compound; symmetry; system; functional; remark; result; measured
Ag3AsSe3; R3c; +0.5% (0001) biaxial strain; PET-OMAD-S (machine-learned potential); -; V/N 22.3 Å³/atom; unstrained Ag3AsSe3 (R3c): volume = 23.06 Å³/atom (diffraction)
NaBaSnBiO6; F-43m; -; r2SCAN meta-GGA; -; V/N 14.1 Å³/atom; -
PtCu5; C2/m; -; EAM (force field); without LO-TO splitting; highest-frequency Γ mode without LO–TO splitting 284 cm-1; -
ordered CaW0.5Mo0.5O4; C2; -0.5% (010) biaxial strain; DFT (PBE); -; V/N 14.2 Å³/atom; -
Cd3ZnS4; Pm; +1% biaxial strain in the (001) plane; SCAN; -; calculated energy band gap 1.62 eV; -
ZrSiN2O; Cc; -; DFT-LDA; -; V/N 15.1 Å³/atom; -
VSiC2; P6_3mc; -; PET-OMat-S (machine-learned potential); -; V/N 11.1 Å³/atom; -
Mg2In2O5; P6_3/mmc; -2% (11-20) biaxial strain; r2SCAN meta-GGA; -; calculated energy band gap 1.96 eV; -
HfSnSSe3; P3m1; -2% (0001) biaxial strain; r2SCAN+D3(BJ); -; calculated lowest direct bandgap 1.563 eV; -
Ti2V2AlN3; P6_3mc; P = 12 GPa; DFT (PBE); -; density of states within about 0.4 eV of the Fermi energy 0.551 states/eV per atom; -
WO2; -; sheet; SevenNet-l3i5 (machine-learned potential); -; mean 2D Young's modulus 51.94 N/m; -
CeNi2Ga2; I4/mmm; -; r2SCAN meta-GGA; doubtful; net magnetization 0.21 μ_B/atom; -
TaNbO5; Pm; +1% uniaxial strain along [001]; HSE06@PBE; -; calculated energy band gap 3.70 eV; -
IrNiGeSi; P2_1/m; -; DFT (PBE); -; E_form -0.47 eV atom⁻¹; -
CaY2CrO6; R-3; -3% (0001) biaxial strain; DFT (PBE); -; net magnetization 0.20 μ_B/atom; -
SiC; P-6m2; -; DFT (PBE); doubtful: it includes the strain energy of another functional's geometry; energy relative to the P3m1 phase 758.1 meV atom⁻¹; -
La2RuAlO6; P4/mmm; P = 9 GPa; DFT (PBEsol); -; "density of states within about 0.2 eV of the Fermi energy 0.340 states/eV per atom; spin polarisation near the Fermi level -2.97 %; maximum site-projected spin moment 0.070 μB"; -
ScBiFe2O6; R3; without spin polarization; r2SCAN meta-GGA; doubtful: it includes the strain energy of another functional's geometry; E − EFM (reference started ferromagnetic) 769.6 meV per Fe atom; -
Li2FeCuO4; I-4m2; -; DFT (PBEsol); -; "lattice parameter a 4.030 angstrom; lattice constant c 8.284 angstrom; mass density 4.869 g/cm³; average nearest-neighbor distance ⟨dNN⟩ 1.945 angstrom"; -
AsNbS4; P-6m2; -; PBE+D3(BJ); -; E_form -0.50 eV atom⁻¹; -
PbAs2S4; Pnma; P = 3 GPa; PET-MAD-S 1.6 (machine-learned potential); -; V/N 21.4 Å³/atom; PbAs2S4 (Pnma) at ambient pressure: volume = 23.16 Å³/atom (diffraction)
HfNbC2; P4/mmm; -; DFT (PBE); -; "density of states within about 0.2 eV of the Fermi energy 0.304 states/eV per atom; ⟨vF⟩ 7.016 10⁵ m/s; Voigt–Reuss–Hill shear modulus 196.4 GPa; VRH Young's modulus 474.4 GPa; elastic stiffness c11 522.3 GPa; elastic stiffness c12 172.7 GPa"; -
fluorite-type CoSi2; Fm-3m; -; DFT (PBE); -; lowest optical phonon frequency at Γ (imaginary shown as negative) 324.8 cm-1; -
ordered Sc0.8Al0.2N; Immm; -; SevenNet-0 (machine-learned potential); -; bulk modulus 212 GPa; -
Li2TiWO6; R3; +2.4% uniaxial strain along [0001]; DFT (PBE); -; V/N 10.5 Å³/atom; -
ordered In0.75Ga0.25As; P3m1; -; DFT (PBEsol); -; "mass density 5.518 g/cm³; average nearest-neighbor distance ⟨dNN⟩ 2.566 angstrom; lattice parameter a 4.221 angstrom; lattice constant c 13.93 angstrom; ⟨dNN⟩ (As site, 4-fold coordination) 2.594 angstrom"; -
Ni4N; P-43m; +1% (001) biaxial strain; DFT-LDA; -; "density of states within about 0.2 eV of the Fermi energy 0.863 states/eV per atom; strain energy per atom 0.119 meV atom⁻¹; mean biaxial stress (tension positive) 0.223 GPa"; -
InAsSTe2; -; nanosheet; DFT (PBEsol); -; E_form -0.06 eV atom⁻¹; -
ordered Ta0.5Nb0.5P; P-6m2; -; DFT (PBE); -; "elastic stiffness c13 149.3 GPa; elastic stiffness c33 407.1 GPa; elastic stiffness c44 191.0 GPa; ħω_p (directional average) 2.083 eV; basal-plane Drude plasma energy ħω_p 1.840 eV; Drude plasma frequency for light polarized along c 2.499 eV"; -
ordered Hf0.25Zr0.5Ti0.25O2; P-4m2; -; r2SCAN meta-GGA; -; calculated energy band gap 2.69 eV; -
rhombohedral BiFeO3; -; +2% uniaxial deformation along [0001]; r2SCANh; -; "calculated lowest direct bandgap 3.058 eV; maximum site-projected spin moment 4.072 μB"; unstrained BiFeO3 (perovskite, R3c): ordered moment = 3.7 μB (for Fe, neutron diffraction)
wurtzite AlP; P6_3mc; -; r2SCAN meta-GGA; -; θD from elastic constants 558.4 K; AlP (F-43m): Debye temperature = 687 K (300 K)